First-principles data

1. hexagonal LiO, +1.5% uniaxial strain along [1-100], other dimensions held: HSE06+BSE binding energy of the lowest direct exciton 2.576 eV
2. monoclinic benzene (C6H6) (space group P21/c), at 3 GPa: HSE06+BSE binding energy of the lowest direct exciton 1.551 eV, refractive index at 589 nm with excitons 1.980
3. GeSiO4 (space group Fdd2, #43), -1.5% uniaxial strain along [001]: HSE06+BSE binding energy of the lowest direct exciton 1.294 eV, refractive index at 589 nm with excitons 1.618
4. COS (space group R3m, #160), at 2 GPa: HSE06+BSE binding energy of the lowest direct exciton 3.216 eV, energy of the lowest bright exciton 4.953 eV, refractive index at 589 nm with excitons 1.901; vs observed: COS (R3m): refractive index = 1.574 (film, at 670 nm, 50 K, two-angle laser interferometry)
5. C10H22 (space group P-1), at 0.5 GPa: HSE06+BSE binding energy of the lowest direct exciton 1.646 eV, energy of the lowest bright exciton 7.003 eV, refractive index at 589 nm with excitons 1.713
6. Mg2Ta2O7 (space group C2/m, #12): HSE06+BSE binding energy of the lowest direct exciton 1.391 eV, energy of the lowest bright exciton 4.194 eV, onset of strong absorption (10 per μm) 4.362 eV, reflectance at 589 nm 10.25 %, refractive index at 589 nm 1.942
7. Li6UO6 (space group R-3m, #166), +2% uniaxial strain along [1-100]: HSE06+BSE (remark: doubtful) binding energy of the lowest direct exciton 2.251 eV
8. KBe2F5 (space group C2), +1% uniaxial strain along [001], other dimensions held: HSE06+BSE binding energy of the lowest direct exciton 2.114 eV, energy of the lowest bright exciton 7.342 eV, refractive index at 589 nm with excitons 1.375